Calculated properties

Crystal; Symmetry; System; Method; Remark; Result; measured
LiV2O4; Imma; -; r2SCAN+U; -; "mass density 4.01 g/cc; formation energy ΔE_cp relative to the most competing phases 23 meV per atom"; -
Sr3Ni2O4(PO4)2; C2/m; -; r2SCAN+U; -; "highest magnetic moment on any atom 0.86 μ_B; saturation magnetic polarisation J_s 0.04 T; absolute spin polarisation at the Fermi level 78 %; energy of the lowest non-ferromagnetic order relative to the ferromagnetic state 33 meV per magnetic atom"; -
cubic Sc4Ni7Si6; Im-3m; -; r2SCAN; -; formation energy from the elements -0.8 eV/atom; -
LiAlSeBr2; C2221; -; G0W0@r2SCAN, before the exciton; -; theoretical fundamental gap from G0W0 without electron–hole interaction 6.08 eV; -
tetragonal Cs2CuMnF6; I4/mmm; -; r2SCAN+U; the magnetic order is undecided; magnetization M 0.4 μB/atom; -
trigonal Ba4Ta2O9; P-3m1; -; HSE06; -; magnetization M 0.0 μB/atom; -
hexagonal TlAgTe; P6_3/mmc; -; PBE; -; magnetization M 0.0 μB/atom; -
trigonal Rb2KSc(BO3)2; P-3m1; -; r2SCAN; -; atomic volume 14 Å³/atom; -
monoclinic PbCuNiF6; P2_1; -; r2SCAN; -; magnetization M 0.0 μB/atom; -
monoclinic MnCO3·2H2O; C2/c; double counting: following, kelvin: 600; PBEsol+DMFT at 600 K; -; "share of the density of states projected onto magnetic ions at the poorer gap edge in dynamical mean-field theory (0 if there is no gap or a wide band sets it) 7 %; mean long-time local moment on manganese in dynamical mean-field theory 4.9 μ_B"; -
orthorhombic NbNiB; Cmcm; compare: mixture; LDA; -; "LDA equilibrium volume 10.69 Å³/atom; E_f (LDA) -0.620 eV/atom"; volume = 11.41 Å³/atom (diffraction)
rhombohedral Li2OsNbO6; R3; -; r2SCAN; -; magnetization M 0.0 μB/atom; -